Calculated properties

We ran DFT (r2SCAN) on Co8 Fe4 Ge1 Mn3 (space group Pm$\bar{3}$m) and found that its bulk modulus K is 209 GPa.
When Lu4 O9 Sr3 (space group R32) is calculated with DFT (r2SCAN), the bulk modulus K is 126 GPa.
When Cu1 Ga3 Sr1 (space group I4mm) is calculated with DFT (LDA), the bulk modulus K is 74 GPa.
When Hg1 Si1 Sr4 (space group I4mm) is calculated with DFT (r2SCAN), the bulk modulus K is 24 GPa.
We ran DFT (r2SCAN) on LiAg2SbSeS3 (space group Pc) and found that its bulk modulus K is 41 GPa.
We ran DFT (r2SCAN) on B2 C1 N1 (space group Pmma) and found that its bulk modulus K is 341 GPa.
When half-Heusler LuPtBi is calculated with r2SCAN+rVV10, the bulk modulus K is 108 GPa.
When Bi1 Te2 Y2 (space group P4/nmm) is calculated with r2SCAN+rVV10, the bulk modulus K is 52 GPa.
We ran r2SCAN+rVV10 on AuS (gold monosulfide) (space group C2/m) and found that its bulk modulus K is 34 GPa.
We ran DFT (r2SCAN) on Hf1 N1 Ti2 (space group Cmmm) and found that its bulk modulus K is 157 GPa.
When Cr2 O5 Sr3 (space group Immm) is calculated with DFT (r2SCAN), the bulk modulus K is 112 GPa.
When BaPbLa2Ga2O8 (space group P21) is calculated with DFT (r2SCAN), the bulk modulus K is 97 GPa.
We ran r2SCAN+U on Cr2 Na1 O8 Rh1 (space group C2/m) and found that its bulk modulus K is 46 GPa.
We ran r2SCAN+U on Na5NiO4 (space group Pbca) and found that its bulk modulus K is 59 GPa.
When alpha-WB (space group I41/amd) is calculated with DFT (r2SCAN), the bulk modulus K is 362 GPa. Measurements on it find a bulk modulus of 381 GPa (powder, radial X-ray diffraction in a diamond anvil cell to 36 GPa).
When B3 Ca1 O7 Y1 (space group Cmm2) is calculated with DFT (r2SCAN), the bulk modulus K is 200 GPa.
When Bi3 F16 Rb4 Sb1 (space group P1) is calculated with DFT-PBEsol, the bulk modulus K is 26 GPa.
We ran DFT-PBEsol on C3 In2 Ti5 (space group R$\bar{3}$m) and found that its bulk modulus K is 153 GPa.
When rock-salt thorium nitride (space group Fm$\bar{3}$m) is calculated with DFT (r2SCAN), the bulk modulus K is 187 GPa. As measured, it has a bulk modulus of 175 GPa (high-pressure X-ray diffraction).
We ran r2SCAN+rVV10 on LiBiSe2 (space group Fd-3m) and found that its bulk modulus K is 42 GPa.
When H2 N1 O1 Sr4 (space group R$\bar{3}$m) is calculated with r2SCAN+rVV10, the bulk modulus K is 47 GPa.
We ran r2SCAN+rVV10 on As1 Ga1 Ge1 (space group P3m1) and found that its bulk modulus K is 74 GPa.
We ran DFT (r2SCAN) on Mg1 O6 Sn1 Sr2 (space group Fm$\bar{3}$m) and found that its bulk modulus K is 122 GPa.
We ran DFT (r2SCAN) on K1 Pd1 Se2 (space group R$\bar{3}$m) and found that its bulk modulus K is 29 GPa.
When Hf18 Li5 Mg1 N24 (space group P$\bar{3}$m1) is calculated with DFT-PBEsol, the bulk modulus K is 255 GPa.
We ran r2SCAN+rVV10 on Ge1 Mg3 N5 Sb1 (space group P2$_{1}$) and found that its bulk modulus K is 140 GPa.
We ran DFT (r2SCAN) on ZnAlP2N5 (space group Cm) and found that its bulk modulus K is 145 GPa.
We ran r2SCAN+D4 on As2 Se1 Te2 (space group P2$_{1}$/c) and found that its bulk modulus K is 19 GPa.
We ran r2SCAN+U on Mo1 O4 W1 (space group P$\bar{6}$m2) and found that its bulk modulus K is 90 GPa.
We ran DFT-PBEsol on In4 S4 Se1 (space group I4/m) and found that its bulk modulus K is 62 GPa.
We ran r2SCAN+rVV10 on Bi2 Cd1 (space group Pa$\bar{3}$) and found that its bulk modulus K is 48 GPa.
When Sn$_{2}$Se$_{3}$ (tin sesquiselenide) (space group R$\bar{3}$) is calculated with DFT (r2SCAN), the bulk modulus K is 31 GPa.